Simulation summary

| crystal | symmetry | case | functional | remark | result | experimental value |
|---|---|---|---|---|---|---|
| Pd$_2$ZrGa | Fm-3m | - | r2SCAN+D3 | - | atomic volume 16.2 Å3/atom | - |
| α-WB | I41/amd | - | r2SCAN meta-GGA | - | formation enthalpy -0.38 eV atom⁻¹ | formation enthalpy -63 kJ/mol (α, tetragonal Bg α-MoB-type, 298 K) |
| Au$_2$HfAl | Fm-3m | - | rVV10 | - | atomic volume 18.5 Å3/atom | - |
| hydrophilite (CaCl$_2$) | - | - | B3LYP | - | atomic volume 29.7 Å3/atom | volume 28.09 Å³/atom (diffraction) |
| sulvanite Cu$_3$NbS$_4$ | P-43m | r2SCAN-optimized structure | B3LYP | - | calculated smallest direct gap 3.50 eV | - |
| SrMgSnSe4 | Fdd2 | - | revPBE | - | formation enthalpy -1.07 eV atom⁻¹ | - |
| Eu2W3O12 | C2/c | - | revPBE+D3 | D3 may have made this false | atomic volume 14.3 Å3/atom | volume 13.89 Å³/atom (diffraction) |
| tetragonal PbTiO$_3$ | P4mm | - | BEEF-vdW | - | formation enthalpy -2.35 eV atom⁻¹ | formation enthalpy -2.485 eV/atom (distorted CaTiO3 type, 298 K) |
| rock-salt PbSe | Fm-3m | - | revPBE+D3 | - | formation enthalpy -0.56 eV atom⁻¹ | formation enthalpy -24.6 kcal/mol (298 K) |
| BN | F-43m | - | HSEsol | - | maximum phonon frequency at Γ with the non-analytical term correction 1342 cm-1; longitudinal optical phonon frequency at the Γ point 1342 cm-1 | zone-centre LO phonon 1305 cm⁻¹ (cubic, polycrystal, Raman scattering) |
| EuF$_3$ | Pnma | - | PBE+D3 | - | formation enthalpy -3.67 eV atom⁻¹ | formation enthalpy -1571 kJ/mol (298 K) |
| Ni$_2$Mo$_3$O$_8$ | P6$_3$mc | - | r2SCAN+U | - | spin moment per Ni atom 1.70 μB | ordered moment 1.47 μB (hexagonal, polar honeycomb M2Mo3O8 type, single crystal, for Ni, 2 K, single-crystal neutron diffraction) |